Computed values

Within HSE06 hybrid DFT, orthorhombic BeSiN2 in Pna21 (-1% biaxial strain in the (010) plane) is found to have a volume per atom of 8.1 Å^3/atom. In experiments on unstrained BeSiN2 (Pna21), the volume is 8.36 Å³/atom (diffraction).
La$_{2}$Y$_{2}$In$_{2}$O in I4/mmm was studied in HISS, where its volume per atom equals 27.5 Å^3/atom.
Within DFT (PBEsol), Ti$_{4}$CoPd in P4/mmm is found to have a volume per atom of 14.6 Å^3/atom.
C$_{24}$H$_{20}$Si in P$\bar{4}$2$_{1}$c was studied in HSE06+D3, where its volume per atom equals 9.7 Å^3/atom. Experimentally, it has a volume of 10.29 Å³/atom (293 K, diffraction).
Sn2ZrGe3Se12 in P1 was studied in DFT (PBEsol), where its volume per atom equals 28.1 Å^3/atom.
Co$_{6}$NiTa$_{2}$Sn$_{2}$ in P3m1 was studied in HSE06 hybrid DFT, where its volume per atom equals 13.4 Å^3/atom.
NiAuAl$_{4}$ in P3m1 was studied in PET-OMat-S (machine-learned potential), where its volume per atom equals 15.4 Å^3/atom.
Within DFT (PBEsol), α-silver gallium oxide (+1.6% axial strain in the [0001] direction) is found to have a volume per atom of 12.0 Å^3/atom. Experimentally, unstrained AgGaO2 (Pna21) has a volume of 13.59 Å³/atom (293 K, diffraction).
Within DFT (PBEsol), TiPt$_{2}$Al$_{4}$ in R$\bar{3}$m (+0.75% biaxial strain parallel to (11$\bar{2}$0)) is found to have a volume per atom of 15.7 Å^3/atom.
Within PET-MAD-S 1.6 (machine-learned potential), AuSnSb in P$\bar{4}$3m is found to have a volume per atom of 26.0 Å^3/atom.
GdAu$_{6}$Si$_{2}$ in P4/mmm was studied in SCAN+rVV10 (remark: doubtful: it relaxed to a cell whose proportions differ from the given one's by over 8%), where its volume per atom equals 17.6 Å^3/atom.
cobalt phosphosulfide in Pmn2$_{1}$ was studied in HSE06 hybrid DFT, where its volume per atom equals 13.3 Å^3/atom.